Simulation summary

[PBEsol] Cs5P5Se12 (P-4): calculated band gap Eg = 1.4 eV; vs experimental value: optical gap = 2.17 eV (approximate absorption edge)
[PBE0] Zn2In2S5 (R3m), lattice parameters and atomic positions from r2SCAN+rVV10: calculated band gap Eg = 1.5 eV; vs experimental value: band gap = 2.65 eV (IIIa, 77 K, direct, E perpendicular to c, reflection)
[HSE06, corrected for spin-orbit coupling] 7M-Ca2Ta2O7: calculated band gap Eg = 4.8 eV
[B3LYP] CsNO3 (P31): calculated band gap Eg = 5.7 eV
[MS2] PbCl2-type ThS2: calculated band gap Eg = 1.2 eV
[B3LYP] rock-salt VO, geometry optimized at the r²SCAN+U level: calculated band gap Eg = 3.5 eV
[revPBE] Cu3PS4 (Pmn21): calculated band gap Eg = 0.9 eV
[CAM-B3LYP] CaAlSiN3 (Cc), on the r2SCAN structure: calculated band gap Eg = 7.9 eV; vs experimental value: CaAlSiN3 (orthorhombic, Cmc21): band gap = 4.91 eV
[HSE06] Ag2MoI4O14 (C2/c), structure relaxed at the r²SCAN level: calculated band gap Eg = 3.2 eV
[PBE0] Ba(N3)2 (P21/m): calculated band gap Eg = 5.9 eV
[r2SCAN0] Pb5Ge3O11 (P3): calculated band gap Eg = 4.5 eV; vs experimental value: band gap = 3.2 eV (single crystal, approximate)
[HSE06] Ag3PO4 (P-43n): calculated band gap Eg = 1.8 eV
[SCAN] K3CdB5O10 (P21/c): calculated band gap Eg = 4.4 eV
[LDA] FeOCl (Pmmn): calculated band gap Eg = 0.0 eV; vs experimental value: band gap = 1.9 eV
[PBE0] TiOBr (Pmmn), geometry from r2SCAN+U with rVV10 dispersion: calculated band gap Eg = 3.0 eV; vs experimental value: band gap = 1.65 eV
[HSE06] SbF3 (Ama2): calculated band gap Eg = 5.8 eV; vs experimental value: optical gap = 4.3 eV (UV-vis-NIR absorption edge)
[HISS] Tl3VS4 (I-43m), lattice parameters and atomic positions from r2SCAN+rVV10: calculated band gap Eg = 3.0 eV; vs experimental value: optical gap = 1.8 eV (optical transmittance edge)
[r2SCANh] hexagonal InN: calculated band gap Eg = 0.6 eV; vs experimental value: band gap = 0.7 eV (photoluminescence)
[HSE06, corrected for spin-orbit coupling] InI (Cmcm): calculated band gap Eg = 1.8 eV
[RPBE] La2ZrS5 (Pnma): calculated band gap Eg = 1.2 eV
[vdW-DF2] cotunnite-type SrH2 (Pnma): calculated band gap Eg = 3.6 eV
[PBEsol-1/2] Cs3As (P63cm), lattice parameters and atomic positions from r2SCAN+rVV10: calculated band gap Eg = 1.3 eV
[PBEsol] chalcopyrite MnGeAs2: calculated band gap Eg = 0.4 eV
[G0W0@r2SCAN, plus r2SCAN's shift by spin-orbit coupling] SnP2S6 (R3), lattice parameters and atomic positions from r2SCAN+rVV10: calculated band gap Eg = 2.4 eV; vs experimental value: band gap = 2.3 eV (layered rhombohedral R3, single crystal, UV-Vis-NIR transmission)